Calculated properties

ordered Rb0.2Na0.8Br in I-4 | r²SCAN+rVV10 | calculated smallest direct gap: 4.68 eV
CdSi2Te in P2221 | r2SCAN | net magnetic moment μ: 0.0 Bohr magnetons per atom
CsK2Bi in Fm-3m | PBE | mean atomic volume: 44 Å^3/atom
Lu4Ru4Ir3As6 in I4/mmm | PBE | formation energy from the elements: -0.8 eV per atom
NaOH in Pnma | r²SCAN+rVV10 | net magnetic moment μ: 0.0 Bohr magnetons per atom
BiInTe2 in R-3m | r²SCAN+rVV10 | volumetric mass density: 7.33 g/cm³ | atomization energy per atom: 2.84 eV per atom | DOS at E_F: 0.03 per eV per atom
Ni2Ga in P63/mmc, no spin | r2SCAN | B_0: 188 GPa
cotunnite-type ZrO2 in Pnma | PBE | calculated smallest direct gap: 2.97 eV; vs expt.: ZrO2 (monoclinic, P21/c): smallest direct gap 5.3 eV (electron energy loss spectroscopy)
CsCrCoP2 in I-4m2 | r2SCAN | mean atomic volume: 22 Å^3/atom
Hf5WOs4 in P4/mmm | PBE | mean atomic volume: 18 Å^3/atom
BeFe2(SO4)F4 in Amm2, start: HSE06 | G0W0@HSE06 | QP energy gap E_g from HSE06-based G0W0: 6.77 eV | minimum spin-conserving direct band gap (HSE06+G0W0): 6.77 eV | CBM spin splitting ΔE_CBM (G₀W₀/HSE06): 0.00 eV | exchange splitting of the valence band maximum from G0W0 on top of HSE06: 0.00 eV
Os8Al9 in I4/mmm | r2SCAN | mean atomic volume: 14 Å^3/atom